Computed values

We ran LDA on S3 Se2 Te1 Ti3 (No. 156) and found that its average volume per atom is 19.7 A^3/atom.
We ran PBEsol on Al1 As1 Ga6 Sb6 (No. 44) and found that its heat of formation is -0.14 eV per atom.
When As2 B3 Sb1 (No. 44) is calculated with r2SCAN, the average volume per atom is 15.1 A^3/atom.
When Co1 In1 Mn2 (No. 216) (-1.5% biaxial strain in the (111) plane) is calculated with HSE06 (remark: not the ground state; doubtful), the lowest zone-center optical phonon frequency (negative if imaginary) is 131.0 cm⁻¹.
We ran PBE0 on Ce1 Cl6 Cs1 Na2 (No. 146) and found that its net spin moment is 0.10 μB/atom.
When Co1 Pt1 Se4 (No. 10) is calculated with rVV10 (remark: without LO-TO splitting), the highest-frequency Γ mode without LO–TO splitting is 254 cm⁻¹.
We ran r2SCAN on D022 VAl3 (I4/mmm) (+4.5% shear strain between [100] and [001]) and found that its mean distance to the closest neighbouring atom is 2.640 Å, its shortest V–X distance (X in the first shell) is 2.648 Å and its distance from vanadium to the furthest atom in its first coordination sphere is 2.854 Å.
We ran PET-OMat-S (machine-learned potential) on GaAl2N3 (P63mc) (at 8 GPa) and found that its average volume per atom is 10.6 A^3/atom.
When As6 Cd1 Ge3 Zn2 (No. 5) is calculated with optPBE-vdW, the heat of formation is -0.09 eV per atom.
We ran r2SCAN on Ag3 P1 S4 (No. 31) (+1% biaxial strain in the (100) plane, other dimensions held) and found that its calculated energy band gap is 1.43 eV. Experiment gives unstrained Ag3 P1 S4 (Pmn21) a band gap of 2.43 eV (powder, diffuse reflectance).
We ran EAM (force field) on Al2 Cu1 Ni1 (No. 187) (remark: doubtful: it relaxed to a cell whose proportions differ from the given one's by over 8%) and found that its single-crystal elastic constant C44 is 19.01 GPa, its ν$_{H}$ is 0.357, its polycrystalline longitudinal sound velocity is 4.486 km/s, its isotropic aggregate V$_{S}$ is 2.115 km/s and its Debye temperature derived from elastic moduli is 293.6 K.
We ran PBEsol on Ga3 Ge1 La2 (No. 25) and found that its heat of formation is -0.77 eV per atom.
We ran PBEsol on Fe2 Nb3 Pd1 (No. 123) and found that its density of states within about 0.4 eV of the Fermi energy is 0.982 states/eV per atom, its spin polarization near the Fermi level is 6.12 %, its max. Γ phonon freq. (computed cell) is 305.3 cm⁻¹ and its largest on-site spin moment is 0.194 μ_B.
We ran DD-r2SCANH on MgZn7O8 (P3m1) (-3% biaxial strain in the (0001) plane) and found that its calculated energy band gap is 3.78 eV.
We ran HSE06 on W4Mo (Fmmm) and found that its calculated energy band gap is 0.00 eV.
When In1 Li1 Te2 (No. 164) is calculated with MACE-MPA-0 (machine-learned potential), the lowest zone-center optical phonon frequency (negative if imaginary) is 71.18 cm⁻¹.
We ran B1WC on Mg3 S1 Te4 Zn2 (No. 8) and found that its calculated energy band gap is 2.57 eV.
When As6 Ge3 Mg1 Zn2 (No. 5) is calculated with PBEsol, the heat of formation is -0.12 eV per atom.
When 3R-GaSe (+2% uniaxial strain along [1-100]) is calculated with r2SCAN+D3(BJ), the average volume per atom is 24.8 A^3/atom. When unstrained GaSe (P63/mmc) is measured, the volume is 24.24 Å³/atom (diffraction).
When Fe1 Ti4 (No. 87) (at 12 GPa) is calculated with PBEsol, the lowest zone-center optical phonon frequency (negative if imaginary) is 120.0 cm⁻¹.
When C4 Co4 Lu3 Y1 (No. 121) is calculated with MACE-MPA-0 (machine-learned potential), the average volume per atom is 14.4 A^3/atom.
We ran SevenNet-0 (machine-learned potential) on Al1 Mg2 Pt1 (No. 194) and found that its average volume per atom is 17.9 A^3/atom.
We ran EV93 on Cd4 S2 Te3 Zn1 (No. 160) and found that its CBM effective mass is 0.14 m₀.
When Mg2 S1 Se3 Zn2 (No. 156) is calculated with HSE06 (remark: without LO-TO splitting), the highest-frequency Γ mode without LO–TO splitting is 370 cm⁻¹.